Computed values

LaScGe2O7 [C2]
functional: HSE
computed band gap: 5.8 eV

Sc5SiTe4 [R-3m]
functional: r2SCAN+rVV10
computed band gap: 0.0 eV

olivine iron silicon sulfide
functional: HSE
computed band gap: 2.3 eV
expt.: band gap = 1.54 eV (direct)

Mg2NiGe [P2_1/m]
functional: r²SCAN
computed band gap: 0.0 eV

Ag3Te2 [P-42_1m]
functional: r2SCAN+rVV10
computed band gap: 0.0 eV

ScNb2O6 [P42/mnm]
functional: HSE
computed band gap: 0.0 eV

bismuth indate [Pna2_1]
functional: r2SCANh
computed band gap: 4.2 eV

hexagonal perovskite Ba5Ta4O15
functional: HSE
computed band gap: 4.6 eV
expt.: band gap = 3.98 eV (powder, UV-vis diffuse reflectance)

wurtzite magnesium telluride
functional: DD-RSH-CAM with spin-orbit coupling
computed band gap: 3.7 eV
expt.: band gap = 3.49 eV (β, wurtzite, direct)

ordered CdTe0.2S0.8 [I-4]
functional: HSE
computed band gap: 1.9 eV
expt.: CdTe0.2S0.8 (alloy, wurtzite, P63mc): optical gap = 2.0 eV (film, direct allowed transition, optical transmission)

Al2CO [Pna21]
functional: an optimally tuned hybrid
computed band gap: 4.5 eV

CaZrV2O8 [I-4m2]
functional: DD-r2SCANH with spin-orbit coupling
computed band gap: 4.8 eV

SrYAgS3 [Cmcm]
functional: r2SCAN+rVV10
computed band gap: 2.1 eV

BaZn2O3 [Cmc2_1]
functional: r²SCAN
computed band gap: 2.4 eV

Sc6SbSe4 [Cmcm]
functional: r²SCAN
computed band gap: 0.0 eV

lead selenide [Cmcm]
functional: HSE
computed band gap: 1.3 eV
expt.: PbSe (phase not stated): band gap = 0.27 eV (bulk)

Tm2SnTe [I4_1/amd]
functional: HSE
remark: 4f levels left out
computed band gap: 0.0 eV

Pt2CuBe [P4/mmm]
functional: r²SCAN
computed band gap: 0.0 eV

La2NBr2F [Ibam]
functional: HSE
computed band gap: 3.6 eV

In2Zr5N3 [R-3m]
functional: r²SCAN
computed band gap: 0.0 eV

KScTe2 [R-3m]
functional: HSE
computed band gap: 1.6 eV

calcium peroxide [I4/mmm]
functional: evGW0
computed band gap: 6.9 eV

NiTi4S8 [C2/m]
functional: r²SCAN
computed band gap: 0.0 eV

stannite Cu2CdGeTe4
functional: HSE
computed band gap: 0.7 eV